Computed values

NaBiF2Br2 in #99 (+2% equibiaxial strain in (001)) was studied in SevenNet-l3i5 (machine-learned potential), where its volume equals 20.0 Å^3/atom. Within rev-vdW-DF2, MnNiSb2S6 in #5 is found to have a volume of 20.4 Å^3/atom. Within SevenNet-0 (machine-learned potential), WCrP2Cl2 in #187 (remark: doubtful: it includes the strain energy of another functional's geometry) is found to have a ΔH_f of -0.34 eV per atom. Ti3Nb3Al2C4 in #156 was studied in PET-OMAD-S (machine-learned potential), where its G_VRH equals 117.2 GPa, its aggregate Young's modulus Y (VRH) equals 285.5 GPa, its single-crystal elastic constant C11 equals 316.6 GPa, its single-crystal elastic constant C12 equals 86.68 GPa, its single-crystal elastic constant C13 equals 104.2 GPa and its single-crystal elastic constant C33 equals 298.8 GPa. Within SevenNet-l3i5 (machine-learned potential), Ga4PAsSb2 in #6 (+1.2% axial strain in the [100] direction) is found to have a strain-induced change in total energy of 0.590 meV per atom and a σ (uniaxial, tension positive) of 0.625 GPa. PdPt2 in #164 was studied in DFT-PBEsol (remark: without LO-TO splitting), where its highest optical phonon frequency at Γ equals 200 cm⁻¹. Within LAK, FeCoSeTe in #25 is found to have a DOS near E_F (about ±0.2 eV) of 0.522 states/eV per atom and a Fermi-surface average of v_F of 3.370 10⁵ m/s. MgPb in #51 (+1.5% equibiaxial strain in (001)) was studied in MACE-MPA-0 (machine-learned potential), where its lowest optical phonon frequency at Γ (imaginary shown as negative) equals 18.32 cm⁻¹. Within PET-OMAD-S+D3(BJ) (machine-learned potential), Al3PAsSb in #156 (+1% axial strain in the [11-20] direction) (remark: without LO-TO splitting) is found to have a highest optical phonon frequency at Γ of 430 cm⁻¹. SnC2O6 in #5 was studied in vdW-DF-cx (remark: doubtful: it includes the strain energy of another functional's geometry), where its ΔH_f equals -1.20 eV per atom. Within DFT-PBE, Ba2TiZrO6 in #123 is found to have a computed energy gap of 2.23 eV. As measured, Ba2TiZrO6 (alloy, Pm-3m) has a band gap of 3.3 eV (diffuse reflectance). RuCo7 in #123 was studied in DFT-PBEsol, where its DOS near E_F (about ±0.2 eV) equals 1.438 states/eV per atom, its spin polarization around the Fermi energy equals -27.37 % and its maximum site-projected spin moment equals 1.699 μ_B.